First-principles data

r2SCAN predicts that Ba4In2AlGaO10 (No. 44) has an elastic Debye temperature of 404.1 K.
HSE06 gives scheelite-type lutetium vanadate a computed band gap of 4.33 eV. As measured, LuVO4 (I41/amd) has a band gap of 3.76 eV (optical absorption).
PET-OMat-S (machine-learned potential) gives CaIn2PbI6 (No. 146) a volume of 46.2 Å³ per atom.
LDA predicts that SiBr2Cl (No. 12) (at 1 GPa) has a lowest optical phonon at the zone centre (negative if imaginary) of 41.84 cm⁻¹.
r2SCAN predicts that InAlN2 (No. 160) (+3% biaxial strain in the (10-10) plane) has a computed band gap of 0.86 eV. When Al0.5In0.5N (alloy, wurtzite, P63mc) is measured, the optical gap is 2.56 eV (film, sputtered on sapphire, degenerate n-type 10^20-10^21 cm-3, Burstein-Moss shifted).
PBEsol gives NaTlFe2Se4 (No. 5) a mean distance from the Se site to its 2 nearest neighbours of 2.302 Å.
PBEsol gives InPS2Se2 (P1) (remark: doubtful) a hole mass (harmonic mean over directions) of 0.726 m_e.
SevenNet-l3i5 (machine-learned potential) gives RbCO3 (No. 167) (on the lattice of CsCO3) a lowest optical phonon at the zone centre (negative if imaginary) of 37.86 cm⁻¹.
PBEsol gives ScAgTe2 (No. 113) a formation energy of -0.78 eV per atom.
r2SCAN gives CuAl2-type iron hemiboride (at 8 GPa) a volume of 8.9 Å³ per atom. As measured, Fe2B (I4/mcm) at ambient pressure has a volume of 9.24 Å³/atom (diffraction).
HSE06 predicts that NiWS4 (P2/c) (remark: without LO-TO splitting) has a highest zone-center phonon frequency of 437 cm⁻¹.
PBEsol+DMFT predicts that CrAl (No. 221) (remark: not the ground state) has a largest lasting moment of a d shell in the paramagnet of 2.806 μB and a largest instantaneous moment of a d shell of 3.216 μB.
r2SCAN predicts that L10 NiFe (No. 123) (+3.6% shear strain between [001] and [100]) has a density of states within about 0.2 eV of the Fermi level of 0.627 states/eV per atom, a mean Fermi velocity of 4.890 10⁵ m/s, a spin polarisation near the Fermi level of -53.09 %, a largest spin moment on one atom of 2.965 μB, an energy relative to the unstrained cell of 5.219 meV/atom and a shear stress of 4.254 GPa. In the lab, unstrained NiFe (alloy, Fm-3m) shows an ordered moment of 2.6 μB (for Fe, neutron diffuse scattering).
r2SCAN predicts that A15 Mo3Sn (No. 223) (-1% biaxial strain in the (001) plane) has a density of 10.36 g/cm³, a mean distance to the nearest neighbour of 2.603 Å, a shortest distance from Mo to its first shell of neighbours of 2.513 Å, a longest distance from Mo to its first shell of neighbours of 3.126 Å and a strain normal to the (001) plane of 0.658 %.
HSE12s predicts that Sc6TaSbO2 (Fm-3m) (remark: without LO-TO splitting) has a highest zone-center phonon frequency of 410 cm⁻¹.
PBEsol predicts that EuBi2O4I (No. 123) has a volume of 18.3 Å³ per atom. Experimentally, it has a volume of 18.52 Å³/atom (diffraction).
PBEsol gives Ba2MgSe2Cl2 (No. 139) a lowest optical phonon at the zone centre (negative if imaginary) of -35.44 cm⁻¹, a mean electronic relative permittivity of 4.401, a long-wavelength refractive index (mean over directions) of 2.098 and a birefringence (extraordinary less ordinary index) of -0.126.
LDA gives ScInNb2O8 (No. 3) a mean electron effective mass of 1.79 electron masses.
SG4 predicts that AuCu2Zn (No. 119) has a volume of 13.3 Å³ per atom.
PET-OMat-S (machine-learned potential) gives Ni3Zn3Ga (No. 166) a volume of 13.4 Å³ per atom.
r2SCAN predicts that BeCdGeS3O (No. 1) (+2% biaxial strain in the (010) plane, other dimensions held) has a lowest optical phonon at the zone centre (negative if imaginary) of 80.37 cm⁻¹, a mean electronic relative permittivity of 5.130 and a long-wavelength refractive index (mean over directions) of 2.265.
optB88-vdW predicts that PtCu2 (No. 12) has a volume of 13.3 Å³ per atom.
r2SCAN predicts that antiperovskite Er3InC (No. 221) (remark: not the ground state) has a volume of 22.8 Å³ per atom.
PBEsol predicts that NaInS (No. 63) (remark: without LO-TO splitting) has a highest zone-center phonon frequency of 274 cm⁻¹.
TPSS gives TaNb (No. 11) a formation energy of 0.00 eV per atom.
r2SCAN gives B20 cobalt monosilicide (+2.4% uniaxial strain along [110]) a lowest optical phonon at the zone centre (negative if imaginary) of 195.4 cm⁻¹.
r2SCAN predicts that Sr4ZnCuO6 (No. 12) has a mean distance from the Sr site to its 7 nearest neighbours of 2.602 Å.
SevenNet-l3i5 (machine-learned potential) predicts that Mg2Hg4Se5S (No. 8) (-0.75% biaxial strain in the (100) plane) has an energy relative to the unstrained cell of 0.586 meV/atom and a mean in-plane stress, positive in tension of -0.434 GPa.
HSE06 predicts that Zr4Mo4Al3Ga (No. 38) has a computed band gap of 0.00 eV.
HSE06 gives Pt2Pd2Zn (No. 71) a computed band gap of 0.00 eV.
PBEsol predicts that Ta2O5 (tantalum(V) oxide) (No. 12) (remark: doubtful: a label or description may not fit the structure that was computed) has a mean electronic relative permittivity of 3.749. As measured, Ta2O5 (phase not stated) has an electronic permittivity of 4.84 (refractive index squared).
PBEsol gives RbScCdF6 (P312) (remark: without LO-TO splitting) a highest zone-center phonon frequency of 473 cm⁻¹.